{"formula": "AlB7N4P4", "sg": "Pmm2", "xc": "PET-MAD-S 1.6+D3(BJ) (machine-learned potential)", "formation energy from the elements [eV atom⁻¹]": -0.5}
{"formula": "ordered Ge0.5Si0.5O2", "sg": "C2221", "case": "uniaxial [001] strain of +1%", "xc": "PBE", "remark": "doubtful", "maximum distance from Si to its first-shell neighbors [Å]": 1.637}
{"formula": "InN", "sg": "F-43m", "observed": "InN (P63mc): volume = 15.39 Å³/atom (diffraction)", "xc": "PBE+D3", "atomic volume [Å3/atom]": 16}
{"formula": "ordered Sc0.5In0.25Al0.25N", "sg": "Pmmm", "case": "biaxially strained by -0.75% in the (001) plane", "xc": "PET-OMat-S (machine-learned potential)", "atomic volume [Å3/atom]": 11}
{"formula": "Cr2PbGeI2", "case": "sheet, +1.5% biaxial strain in its plane", "xc": "PBE", "mean nearest-neighbor separation [Å]": 2.804, "thickness between the outermost atoms [Å]": 7.748, "minimum first-shell coordination distance d_min of I [Å]": 2.823, "maximum distance from I to its first-shell neighbors [Å]": 2.883}
{"formula": "NbW2Mo3", "sg": "Cmm2", "case": "biaxially strained by +3% in the (010) plane", "xc": "PBE", "calculated bandgap energy [eV]": 0.0}
{"formula": "H4MgZnO4", "sg": "C2/m", "case": "on the lattice of H4MgCdO4", "xc": "HSE06@PBE", "calculated minimum vertical band gap [eV]": 4.848}
{"formula": "CdTe", "case": "uniaxial [110] strain of -2.4%", "observed": "unstrained CdTe (cubic, F-43m): band gap = 1.44 eV (direct)", "xc": "revPBE", "calculated minimum vertical band gap [eV]": 0.700}